Calculated properties

- BaSi$_{2}$ (P6/mmm, No. 191), -3% biaxial strain parallel to (11$\bar{2}$0), zero out-of-plane strain: r2SCAN meta-GGA (remark: without LO-TO splitting) top zone-centre optical mode 466 cm^-1; vs experimental value: BaSi2 (orthorhombic, Pnma): highest zone-centre phonon = 486 cm⁻¹ (film, Raman microscopy)
- Y2ScAlN4 (R3m): PBEsol on HSE06 bands + SOC electron mobility (directional average, 300 K) 505.6 cm²/(V s), in-plane (basal) electron mobility at 300 K 521.2 cm²/(V s), μ$_{e}$,∥c (300 K) 474.2 cm²/(V s), μ$_{h}$ (300 K, directional average) 280.9 cm²/(V s), μ$_{h}$ (⊥ c, 300 K) 204.0 cm²/(V s), μ$_{h}$ along c at 300 K 434.9 cm²/(V s)
- Sc$_{2}$CuAl$_{3}$ (Cm, No. 8): rVV10 (remark: doubtful: it includes the strain energy of another functional's geometry) formation enthalpy -0.4 eV atom⁻¹
- AuCoTe$_{2}$ (P6$_{3}$/mmc, No. 194): DFT (PBEsol) C$_{44}$ 9.10 GPa, Hill-averaged Poisson ratio 0.376, polycrystalline P-wave velocity 3.355 km/s, transverse acoustic velocity v$_{T}$ in polycrystalline form 1.498 km/s, θ$_{D}$ from elastic constants 176.1 K
- Ca$_{2}$PCl (R$\bar{3}$m, No. 166): optB88-vdW lowest optical phonon frequency at Γ (imaginary shown as negative) 98.99 cm^-1
- Pb$_{2}$Ge$_{2}$STe$_{3}$ (R3m, No. 160): DFT-LDA V/N 27 Å³ per atom
- NiCu$_{2}$Sn$_{4}$ (C2/m, No. 12): DFT (PBEsol) density of electronic states g(E) within roughly 0.2 eV on either side of the Fermi level 0.353 states/eV per atom, VRH shear modulus G 41.35 GPa, E$_{Hill}$ 108.2 GPa, Hill-averaged Poisson ratio 0.308, polycrystalline P-wave velocity 4.204 km/s, transverse acoustic velocity v$_{T}$ in polycrystalline form 2.214 km/s
- HfZrB$_{4}$ (Immm, No. 71), in the HfTaB$_{4}$ lattice: HSE06 hybrid DFT density of electronic states g(E) within roughly 0.2 eV on either side of the Fermi level 0.086 states/eV per atom
- Bi$_{2}$OSe$_{2}$ (Cmc2$_{1}$, No. 36): PET-OMat-S (machine-learned potential) lowest optical phonon frequency at Γ (imaginary shown as negative) 34.44 cm^-1, Tr(κ$_{L}$)/3 at 300 K 0.733 W/m-K, isotopically pure lattice thermal conductivity κ$_{pure}$ at 300 K, averaged over x, y and z 0.734 W/m-K
- RuIr5 (Cmmm), +1% biaxial strain in the (001) plane: WC calculated energy gap 0.0 eV
- Au$_{3}$Co$_{2}$NiO$_{6}$ (C2/m, No. 12): DFT-LDA (remark: not the ground state; doubtful: it includes the strain energy of another functional's geometry) excess enthalpy over a mechanical mixture of R$\bar{3}$m AuCoO$_{2}$ and R$\bar{3}$m AuNiO$_{2}$ 4.181 meV atom⁻¹
- AgSbF$_{4}$ (P4/mmm, No. 123): PBEsol+D4 K$_{0}$ 86 GPa